formula, symmetry, system, measured, functional, remark, result
Eu2Pd4AsP3, Amm2, -, -, HSEsol, -, mean density of states in a window of roughly ±0.2 eV centred on EF 0.308 states/eV per atom; DOS spin polarization near EF 7.83 %; largest atomic spin magnetic moment 6.891 μ_B
LaTiO, P4/nmm, -, -, rVV10, -, mean density of states in a window of roughly ±0.2 eV centred on EF 1.134 states/eV per atom; DOS spin polarization near EF -30.00 %; G_VRH 48.50 GPa; modulus of elasticity (Hill average) 126.1 GPa; C11 159.5 GPa; C12 105.8 GPa
CaRu3B2, P6/mmm, -, -, MS-PBEl, -, mean density of states in a window of roughly ±0.2 eV centred on EF 0.992 states/eV per atom
Mo (molybdenum), -, "under uniaxial strain of +1% in the [110] direction, other dimensions fixed", "Mo (Im-3m): product of resistivity and mean free path = 7.7 10⁻¹⁶ Ω m² (film, 295 K, by Fuchs' model, Fuchs-Sondheimer fit of resistivity against thickness); unstrained Mo (Im-3m): plasma energy = 7.2 eV (295 K, Drude fit)", revTPSS, -, mean density of states in a window of roughly ±0.2 eV centred on EF 0.614 states/eV per atom; Fermi-surface average of vF 7.931 10⁵ m/s; Drude plasma energy ħω_p averaged over directions 8.473 eV; ρ0λ averaged over transport directions 6.253 10⁻¹⁶ Ω m²
BaPdAs2, Cmcm, -, -, MVS, -, mean density of states in a window of roughly ±0.2 eV centred on EF 0.342 states/eV per atom
Ta2Mo2CN3, Pm, -, -, rMS-RPBEl, -, mean density of states in a window of roughly ±0.2 eV centred on EF 0.257 states/eV per atom
IrRu3, Pmmm, -, -, WC, -, mean density of states in a window of roughly ±0.2 eV centred on EF 0.957 states/eV per atom; Fermi-surface average of vF 5.709 10⁵ m/s
ScAgZnAl, F-43m, +3% equibiaxial strain in (001), -, DFT (LDA), "doubtful: the average over energy may be far from the value at the Fermi level itself, and can even change the other way", mean density of states in a window of roughly ±0.2 eV centred on EF 0.319 states/eV per atom
TiMo4AlC2, P-6m2, -, -, optB86b-vdW, -, mean density of states in a window of roughly ±0.2 eV centred on EF 0.640 states/eV per atom
Ti6InSn2, P-62m, -, -, r2SCAN+SOC, -, mean density of states in a window of roughly ±0.2 eV centred on EF 0.757 states/eV per atom
CoPtSi, F-43m, -, -, DFT-PBEsol, -, mean density of states in a window of roughly ±0.2 eV centred on EF 0.511 states/eV per atom; Fermi-surface average of vF 5.694 10⁵ m/s; G_VRH 78.71 GPa; modulus of elasticity (Hill average) 211.2 GPa; C11 376.2 GPa; C12 145.0 GPa
SrCdO2, P4/mmm, -, -, DFT-PBEsol, -, mean density of states in a window of roughly ±0.2 eV centred on EF 0.081 states/eV per atom
La3AlO, Pm-3m, -, -, DFT-r2SCAN, -, mean density of states in a window of roughly ±0.2 eV centred on EF 0.556 states/eV per atom; G_VRH 41.64 GPa; modulus of elasticity (Hill average) 104.4 GPa; C11 133.6 GPa; C12 39.34 GPa; C44 38.34 GPa
Zr6NiGa2, P-62m, at 4 GPa, -, DFT-HSE06, "doubtful: the k-mesh, or the interpolation on it, may be too coarse", mean density of states in a window of roughly ±0.2 eV centred on EF 0.886 states/eV per atom
GaGe2Sb, I-42d, -, -, DFT-PBEsol, -, mean density of states in a window of roughly ±0.2 eV centred on EF 0.034 states/eV per atom; G_VRH 34.15 GPa; modulus of elasticity (Hill average) 85.10 GPa; C11 87.90 GPa; C12 40.50 GPa; C13 39.01 GPa
TiMo, I4/mmm, -, -, SG4, -, mean density of states in a window of roughly ±0.2 eV centred on EF 1.318 states/eV per atom
Nb5TaIr2, P-4m2, -, -, TM, -, mean density of states in a window of roughly ±0.2 eV centred on EF 0.612 states/eV per atom
YCu3Al2, P6/mmm, -, -, WC, -, mean density of states in a window of roughly ±0.2 eV centred on EF 0.453 states/eV per atom
YPt2Zn, P4/mmm, -, -, DFT (LDA), -, mean density of states in a window of roughly ±0.2 eV centred on EF 0.426 states/eV per atom; Fermi-surface average of vF 6.432 10⁵ m/s
WZrC2, R-3m, -, -, DFT-PBEsol, -, mean density of states in a window of roughly ±0.2 eV centred on EF 0.284 states/eV per atom; Fermi-surface average of vF 6.000 10⁵ m/s; Drude plasma energy ħω_p averaged over directions 5.102 eV; Drude ħω_p (ab-plane component) 5.269 eV; Drude plasma energy ħω_p along the c axis 4.749 eV; ρ0λ averaged over transport directions 12.02 10⁻¹⁶ Ω m²
Ba2CuAuO4, P4/mmm, -3% equibiaxial strain in (100), -, PBEsol+D3(BJ), -, mean density of states in a window of roughly ±0.2 eV centred on EF 0.723 states/eV per atom; largest atomic spin magnetic moment 0.000 μ_B
HfZr2S2Se2Te2, Cm, "+2.4% (001) biaxial strain, out-of-plane dimension fixed", -, DFT (LDA), -, mean density of states in a window of roughly ±0.2 eV centred on EF 0.136 states/eV per atom
CuZnGe, F-43m, in the unit cell of AuZnGe, -, vdW-DF3-opt1, -, mean density of states in a window of roughly ±0.2 eV centred on EF 0.367 states/eV per atom; Fermi-surface average of vF 10.11 10⁵ m/s
Sr2PdPtPb6, Amm2, in the unit cell of Sr2PdPtSn6, -, DFT-r2SCAN, -, mean density of states in a window of roughly ±0.2 eV centred on EF 0.337 states/eV per atom
Pd2AuZn3, P4/mmm, "+1.5% (001) biaxial strain, out-of-plane dimension fixed", -, LDA (VWN), -, mean density of states in a window of roughly ±0.2 eV centred on EF 0.325 states/eV per atom
Sc3PtZn2, P-3m1, -, -, DFT-r2SCAN, -, mean density of states in a window of roughly ±0.2 eV centred on EF 0.609 states/eV per atom; Drude plasma energy ħω_p averaged over directions 4.098 eV; Drude ħω_p (ab-plane component) 4.322 eV; Drude plasma energy ħω_p along the c axis 3.609 eV; ρ0λ averaged over transport directions 13.25 10⁻¹⁶ Ω m²; ab-plane ρ × λ 12.12 10⁻¹⁶ Ω m²
ScHfZr2, P4/mmm, -, -, PBEsol+SOC, -, mean density of states in a window of roughly ±0.2 eV centred on EF 1.405 states/eV per atom; Fermi-surface average of vF 3.405 10⁵ m/s
ScZrSnC, P-6m2, -, -, r2SCAN+SOC, -, mean density of states in a window of roughly ±0.2 eV centred on EF 0.317 states/eV per atom
γ-molybdenum monocarbide, P-6m2, +1% equibiaxial strain in (0001), -, TM, -, mean density of states in a window of roughly ±0.2 eV centred on EF 0.212 states/eV per atom; Fermi-surface average of vF 5.587 10⁵ m/s; elastic strain energy 4.853 meV per atom; mean in-plane normal stress in the tension-positive convention 7.528 GPa
NbRh2Cu, P4/mmm, -, -, DFT (LDA), -, mean density of states in a window of roughly ±0.2 eV centred on EF 0.245 states/eV per atom; Fermi-surface average of vF 5.043 10⁵ m/s
In2Al2N3Sb, Pm, +3% equibiaxial strain in (100), -, DFT-HSE06, -, mean density of states in a window of roughly ±0.2 eV centred on EF 0.081 states/eV per atom; elastic strain energy 19.36 meV per atom; mean in-plane normal stress in the tension-positive convention 6.008 GPa
Hg3Zn2Al, Cmmm, -, -, DFT (LDA), -, mean density of states in a window of roughly ±0.2 eV centred on EF 0.321 states/eV per atom